nisbite (nickel diantimonide), (010) face, d_slab = 12.7 Å by r²SCAN => theoretical bandgap 0.00 eV
GeSi4C(010) slab (Imm2), d_slab = 7.3 Å by GGA-PBE (remark: doubtful: it includes the strain energy of another functional's geometry) => surface energy per unit area 1.23 J/m2
B1 caesium iodide by HSE06@PBE => theoretical bandgap 4.76 eV; vs experiment: CsI (B2 (CsCl type), Pm-3m): band gap = 6.4 eV (at zero pressure)
InAl2P2As (Imm2) by HSE => theoretical smallest direct gap 1.904 eV
rock-salt lithium fluoride(110) slab, d_slab = 9.9 Å by GGA-PBEsol => ionization potential (IP) 7.18 eV; vs experiment: LiF (Fm-3m): ionisation energy = 12 eV (photoemission threshold, Eg + Ea)
1T-stannic selenide, sheet, 4-layer by PBE+D3(BJ) => energy of cleavage 0.38 J/m2
HfWO4 (Cmmm), under -1% of biaxial strain in the (001) plane ({001} on the underlying tetragonal axes) by r2SCAN+D3(BJ)-ATM => density of states within about 0.4 eV of the Fermi energy 0.603 states/eV per atom
ordered Ge2.5Si0.5N4 (Pm), C incorporated on the N sublattice (site 2 of 8), site fraction 1/16 by r²SCAN => substitutional energy 2.54 eV
TlBiS2 (thallium bismuth disulfide) (R-3m), (11-20) face, d_slab = 8.2 Å by PBE0@PBE => theoretical bandgap 2.70 eV; vs experiment: bulk TlBiS2 (R-3m): band gap = 0.4 eV
Y2TaNbO8 (C2), neutral Ta-on-Nb antisite, 48-atom cell by GGA-PBEsol => mean radial displacement of the defect's first coordination shell (positive outward) 0.006 Å, largest displacement magnitude among host-lattice atoms 0.033 Å
Co (Cmcm) by GGA-PBE => density of states within about 0.4 eV of the Fermi energy 0.985 states/eV per atom, spin polarisation in the vicinity of the Fermi level -59.77 %, highest spin magnetic moment among all atomic sites 1.620 Bohr magnetons, direction-averaged ω_p 6.322 eV, ⟨ρλ⟩ (orientational average) 6.154 10⁻¹⁶ Ω m²; vs experiment: Co (P63/mmc): ordered moment = 1.71 μB (powder, for Co), plasma energy = 3.97 eV (Drude fit by eye to infrared optical constants), product of resistivity and mean free path = 12.2 10⁻¹⁶ Ω m² (film, by Fuchs' model, Fuchs-Sondheimer fit of resistivity against thickness)
SnO2, (001) film, about 8 Å thick, with Si for the outermost Sn by HSE => theoretical smallest direct gap 2.055 eV